| crystal | space group | case | method | remark | result | measured |
|---|---|---|---|---|---|---|
| Al1 As1 In1 P1 | P-4m2, no. 115 | - | DSH | - | calculated minimum vertical band gap 2.072 eV | - |
| InAl3P4 | P3m1 | +6.75% shear strain between [0001] and [1-100] | WC | - | calculated minimum vertical band gap 1.591 eV | - |
| Br2 Cl1 K3 | Cmcm, no. 63 | - | PBEsol | - | calculated minimum vertical band gap 4.433 eV | - |
| O6 P1 Sc1 Sr2 | I4/mmm, no. 139 | using the Sr2ScSbO6 cell parameters | HSE06 | - | calculated minimum vertical band gap 4.792 eV | - |
| Sr2PtTeO6 | C2/m | - | HSE06 | - | calculated minimum vertical band gap 3.303 eV | - |
| ordered In0.375Ga0.625P | R3m, no. 160 | - | PBE0-1/3+SOC | - | calculated minimum vertical band gap 2.841 eV | - |
| Pb4 S1 Se4 Zn1 | Imm2, no. 44 | - | SCAN | - | calculated minimum vertical band gap 0.877 eV | - |
| Ag1 Ca1 N1 | P42/mmc, no. 131 | - | r2SCANh | - | calculated minimum vertical band gap 1.158 eV | - |
| scheelite LaNbO4 | - | (001)-plane biaxial strain: +0.8% | HISS | - | calculated minimum vertical band gap 6.763 eV; total energy per atom referenced to zero strain 1.482 meV/atom; half-trace of the in-plane stress tensor (compression negative) 2.094 GPa | LaNbO4 (C2/c): optical gap = 4.35 eV (from a fit that allows for excitons, at an unstated temperature, by diffuse reflectance, on a powder) |
| Al1 S1 | P63/mmc, no. 194 | at a pressure of 1.5 GPa | LDA | - | calculated minimum vertical band gap 2.228 eV | - |
| Sr6Bi3IBr2 | C2/m | +4.5% biaxial strain in the (001) plane, other dimensions held | optB88-vdW | - | calculated minimum vertical band gap 0.592 eV | - |
| Al1 B5 N6 | P3m1, no. 156 | at a pressure of 5 GPa | DD-RSH-CAM | - | calculated minimum vertical band gap 7.211 eV | - |
| O2 P2 S3 Sr2 | C2/m, no. 12 | - | DD-r2SCANH+SOC | - | calculated minimum vertical band gap 1.885 eV | - |
| In2Ga2PSb3 | Cm | at 6 GPa | B1WC | - | calculated minimum vertical band gap 1.180 eV | - |
| Hf1 S2 Se4 Sn2 | P3m1, no. 156 | - | vdW-DF3-opt2 | - | calculated minimum vertical band gap 0.812 eV | - |
| O4 Sn1 Zr1 | Cmmm, no. 65 | - | RS-DDH | - | calculated minimum vertical band gap 4.277 eV | - |
| Ag2 Ba1 Ca1 F2 Te2 | P4mm, no. 99 | at a pressure of 2 GPa | DD-RSH-CAM | - | calculated minimum vertical band gap 2.785 eV | - |
| Pb3 Se1 Sn2 Te4 | I4mm, no. 107 | - | HSE06 | - | calculated minimum vertical band gap 0.559 eV; mh* (harmonic average over directions) 0.168 m0 | - |
| Cd1 F6 Ga1 In1 | P312, no. 149 | (0001)-plane biaxial strain: +1.2% | HSE06 | - | calculated minimum vertical band gap 3.887 eV | - |
| Ag1 Au1 Se2 | C2/m, no. 12 | using the AgAuS2 cell parameters | HISS | doubtful | calculated minimum vertical band gap 1.762 eV | - |
| tetragonal zircon BiVO4 | I41/amd, no. 141 | (001) in-plane biaxial strain of +1.6%, no out-of-plane cell relaxation | HSE06 | - | calculated minimum vertical band gap 3.947 eV | - |
| O9 Pb1 Si4 | C2, no. 5 | - | evGW@r2SCAN | - | calculated minimum vertical band gap 6.005 eV | - |
| chalcopyrite CuInSe2 | - | - | Hartree-Fock | - | calculated minimum vertical band gap 7.176 eV | band gap = 1.0 eV (chalcopyrite, direct) |
| Al1 Ga4 In2 P7 | Imm2, no. 44 | uniaxially strained by -2% along [100] | HISS | - | calculated minimum vertical band gap 2.330 eV | - |
| Bi1 S4 Ta1 | I41/a, no. 88 | - | HSE06 | - | calculated minimum vertical band gap 1.719 eV | - |
| Be1 Cd1 Se2 | Cm, no. 8 | at a pressure of 1.5 GPa | r2SCAN+D3(BJ)-ATM | - | calculated minimum vertical band gap 2.088 eV | - |
| ordered Ge0.6Si0.4 | R-3m, no. 166 | (0001)-plane biaxial strain: +1.5% | HSE06 | - | calculated minimum vertical band gap 1.001 eV; total energy per atom referenced to zero strain 6.024 meV/atom; half-trace of the in-plane stress tensor (compression negative) 2.885 GPa | - |
| ZrTiS4 | P-3m1 | - | PBEsol0 | - | calculated minimum vertical band gap 1.789 eV | - |
| F6 Tl2 Zr1 | P-3m1, no. 164 | at a pressure of 7.5 GPa | HSE06 | - | calculated minimum vertical band gap 6.017 eV | - |
| CsK3Zn2Se4 | Cm | - | HSE06 | - | calculated minimum vertical band gap 3.129 eV; mh* (harmonic average over directions) 1.578 m0 | - |
| Zn2SiO4 | I-42m | - | HSE06 | - | calculated minimum vertical band gap 5.180 eV | Zn2SiO4 (willemite, R-3): band gap = 5.4 eV |
| wurtz-stannite Cu2CdSiS4 | - | uniaxially strained by -1.5% along [010] | HLE17 | - | calculated minimum vertical band gap 1.978 eV | unstrained Cu2CdSiS4 (orthorhombic, Pmn21): band gap = 2.45 eV |